DFT results

MACE-MPA-0+D3(BJ) (machine-learned potential) run on Mg2Zn4InGa3O12 (Pm) finished: cell volume per atom = 11.8 Å³/atom
MACE-MPA-0 (machine-learned potential) run on ordered RuGe0.5Sn0.5 (No. 123) finished: cell volume per atom = 15.2 Å³/atom
r2SCAN meta-GGA run on ordered Mg0.25Zn0.75S0.5Te0.25Se0.25 (No. 6) finished: cell volume per atom = 23.1 Å³/atom
HSE06 hybrid DFT run on BaInAlTe4 (P4/nbm) finished: cell volume per atom = 37.9 Å³/atom
GGA-PBEsol run on NiPdSb (No. 216) finished: cell volume per atom = 16.8 Å³/atom
GGA-PBEsol run on SmTl3 (Pm-3m) finished: cell volume per atom = 26.8 Å³/atom; vs experiment: volume = 26.16 Å³/atom (diffraction)
r2SCAN+rVV10 run on GeSb2Se4 (No. 8) finished: cell volume per atom = 26.0 Å³/atom
MACE-MPA-0 (machine-learned potential) run on Zr6VSb2 (P-62m) finished: cell volume per atom = 21.8 Å³/atom
GGA-PBEsol run on ordered Ag6Si0.5Ge0.5SO8 (No. 119) finished: cell volume per atom = 13.4 Å³/atom
r2SCAN meta-GGA run on delafossite AgO2Sc (No. 166) finished: cell volume per atom = 13.9 Å³/atom
PET-OMat-S (machine-learned potential) run on NiSiTa (No. 216) finished: cell volume per atom = 15.1 Å³/atom
SevenNet-0 (machine-learned potential) run on La6N2Sn3 (No. 139) finished: cell volume per atom = 30.4 Å³/atom